{"compound": "wurtzite SiGe", "method": "optB88-vdW", "G_VRH [GPa]": 56.48, "Young's modulus (Voigt–Reuss–Hill average) [GPa]": 134.3, "E − E(P-6m2) [meV atom⁻¹]": 15.00, "νH": 0.189, "hardness (Vickers, empirical estimate) [GPa]": 8.529}
{"compound": "CoRuCu4", "space_group": "P4/mmm", "method": "AM05", "D(EF) [states/eV per atom]": 1.367, "electron spin polarization in an energy window around EF [%]": -69.43, "largest atomic spin magnetic moment [Bohr magnetons]": 1.322}
{"compound": "ilmenite-type zinc metagermanate", "space_group": "#148", "system": "+1% biaxial strain in the (10-10) plane", "method": "PBE", "calculated lowest direct bandgap [eV]": 2.142}
{"compound": "GeBi2STe3", "system": "isolated sheet", "method": "LDA", "remark": "doubtful", "E_vac − E_CBM [eV]": 5.2}
{"compound": "orthorhombic W2MoO9", "space_group": "#65", "system": "+1.2% biaxial strain in the (001) plane", "method": "HSE06@PBE", "calculated energy gap [eV]": 1.8}
{"compound": "monoclinic Ir2WTiO8", "space_group": "#6", "method": "PBE", "formation energy [eV per atom]": -1.6}
{"compound": "hexagonal NbSTe", "space_group": "#187", "system": "P-6m2 order with 30% unlike pairs", "method": "PBE+D3(BJ)", "atomic volume [Å³/atom]": 21}
{"compound": "monoclinic ZrSn2PtSe8", "space_group": "#12", "method": "rSCAN", "remark": "doubtful: it includes the strain energy of another functional's geometry", "formation energy [eV per atom]": -0.7}
{"compound": "hexagonal Mo3Mn3Pt2", "space_group": "#187", "system": "+0.8% uniaxial strain along [1-100]", "method": "PET-MAD-S 1.6 (machine-learned potential)", "atomic volume [Å³/atom]": 14}
{"compound": "orthorhombic HfZr2Ti2N5", "space_group": "#71", "system": "+1% biaxial strain in the (001) plane", "method": "PET-OMat-S (machine-learned potential)", "atomic volume [Å³/atom]": 11}
{"compound": "GeTiN2", "space_group": "R-3m", "method": "MACE-MPA-0 (machine-learned potential)", "elastic tensor component C11 [GPa]": 282.2, "elastic tensor component C12 [GPa]": 96.38, "elastic tensor component C13 [GPa]": 90.73, "elastic tensor component C33 [GPa]": 294.6, "elastic tensor component C44 [GPa]": -26.31}
{"compound": "DyTaO4", "space_group": "P2/c", "method": "PBE0", "net spin moment [μB per atom]": 0.8}
{"compound": "monoclinic SnMgGe2N4", "space_group": "#8", "method": "PBEsol", "average distance from the Mg site to its 3 nearest neighbors [Å]": 2.102}
{"compound": "trigonal CdZnSe2", "space_group": "#156", "measured": "CdZnSe2 (alloy, F-43m): band gap 2.1 eV (experimental value quoted from Adachi's 2009 compilation)", "method": "HSE06", "calculated lowest direct bandgap [eV]": 1.794}
{"compound": "orthorhombic GeSi2O6", "space_group": "#21", "system": "+1.6% biaxial strain in the (010) plane", "method": "PBE+D3(BJ)", "calculated lowest direct bandgap [eV]": 4.512}
{"compound": "PtSSe", "system": "isolated sheet, +3% biaxial strain in its plane", "method": "PBEsol", "E_vac − E_VBM [eV]": 5.8}
{"compound": "hexagonal gallium(III) phosphide", "space_group": "#187", "measured": "GaP (zincblende, F-43m): bulk modulus 88.7 GPa", "method": "GFN1-xTB (tight binding)", "incompressibility [GPa]": 74}
{"compound": "CoAg2", "space_group": "Fm-3m", "method": "PBEsol", "ρ [g/cm³]": 8.855, "average nearest-neighbor distance ⟨dNN⟩ [Å]": 2.557, "a [Å]": 5.906, "average distance from the Ag site to its 4 nearest neighbors [Å]": 2.557}
{"compound": "monoclinic YCr3Fe4O12", "space_group": "#12", "method": "PBE+U", "largest atomic spin magnetic moment [Bohr magnetons]": 4.260}
{"compound": "monoclinic Li2TaNbO6", "space_group": "#5", "system": "+1% biaxial strain in the (100) plane", "method": "PBEsol", "a [Å]": 5.024, "lattice parameter b [Å]": 9.691, "lattice parameter c [Å]": 5.095, "ρ [g/cm³]": 5.247, "average nearest-neighbor distance ⟨dNN⟩ [Å]": 1.975, "shortest Ta–neighbor distance in the first coordination shell [Å]": 1.956}
{"compound": "MnFeCl4", "system": "isolated sheet", "method": "PBEsol", "calculated energy gap [eV]": 0.0}
{"compound": "trigonal ZnMgGa2Ge2", "space_group": "#156", "system": "on the lattice of LiMgGa2Ge2", "method": "PBE", "density of states N(E) averaged over approximately EF ± 0.2 eV [states/eV per atom]": 0.333}
{"compound": "monoclinic Bi3SbTe6", "space_group": "#6", "system": "+1.5% biaxial strain in the (001) plane", "method": "MACE-MPA-0+D3(BJ) (machine-learned potential)", "atomic volume [Å³/atom]": 34}
{"compound": "ScSbSe3", "system": "isolated sheet", "method": "r2SCAN", "remark": "doubtful", "E_vac − E_VBM [eV]": 5.2}